First-principles data

Within r²SCAN+rVV10, ScRbS2O8 (P-3, No. 147) is found to have a calculated width of the largest electronic gap close to E_F of 4.862 eV and a calculated E_LUMO − E_HOMO of 4.862 eV.
Ni2Cu3FePd (P1, No. 1) was studied in PBEsol, where its average volume per atom equals 12 Å3/atom.
Within r²SCAN, Al5Ga3As4Sb4 (R3m, No. 160) is found to have a unit-cell parameter a of 4.188 angstrom and a unit-cell edge length c of 82.21 angstrom.
Within v2-sregTM, the (001) surface of CsPO2H2 (Pnma) (11.9 Å film) is found to have a calculated E_gap of 5.1 eV.
a CdPb3SeTe3(010) slab (Amm2, No. 38) (slab thickness = 8.8 Å) was studied in r²SCAN, where its surface energy γ equals 0.3 J/m2.
a Zn2Ag2Ba(100) slab (I4/mmm, No. 139) (slab thickness = 7.1 Å) was studied in PBEsol, where its surface energy γ equals 0.7 J/m2.
fluorite CaF2 was studied in PET-MAD-S 1.6 (machine-learned potential), where its average volume per atom equals 13 Å3/atom. As measured, CaF2 (Fm-3m) has a volume of 13.50 Å³/atom (100 K, diffraction).
MoTiZr2Se8 (C2/m, No. 12) was studied in r²SCAN+rVV10, where its heat of formation equals -1.2 eV/atom.
Within PBEsol, the (110) surface of Ti2RuAu (P4/mmm) (6.4 Å film) is found to have a surface energy γ of 1.9 J/m2.
HgCd2Te3 (Pmn21, No. 31) was studied in HSE06, where its calculated min. direct gap equals 0.852 eV.
a RhIrFeSc(110) slab (F-43m, No. 216) (slab thickness = 4.4 Å) was studied in PET-OMat-S (machine-learned potential), where its surface energy γ equals 1.4 J/m2.
ZnCaSrP2 (Cmc21, No. 36) was studied in HSE06, where its heat of formation equals -1.1 eV/atom.
Within r²SCAN, a film with its surfaces parallel to the (10-10) planes of La2CaTe3 (approximately 12 Å thick, {211} in cubic notation, with lutetium replacing the outermost lanthanum) is found to have a density of states within about 0.2 eV of the Fermi energy of 0.539 states/eV per atom.
Within r²SCAN, a Co2TaTi(110) slab (P4/mmm, No. 123) (slab thickness = 4.0 Å) is found to have a ⟨d_NN⟩ of 2.449 angstrom, a slab thickness between the outermost nuclei of 2.186 angstrom and a shortest interatomic distance of 2.434 angstrom.
Within r²SCAN+D3(BJ)-ATM, rock-salt ZrAs is found to have an average volume per atom of 20 Å3/atom. In experiments on ZrAs (P63/mmc), the volume is 20.16 Å³/atom (diffraction).
BaMg2AuZn (I4mm) was studied in PBEsol+D3(BJ), where its density of states within about 0.2 eV of the Fermi energy equals 0.689 states/eV per atom.